Calculated properties

crystal  space group  case  experimental value  theory  computed min. direct gap [eV]
NaInTe2  I4/mcm  at the r2SCAN+rVV10 geometry  -  LC-ωPBE  5.94
dioptase (CuSiO3·H2O)  -  -  band gap = 3.8 eV (rhombohedral dioptase, hexahydrate, powder, 300 K, UV-VIS reflectance)  r2SCAN+rVV10  1.85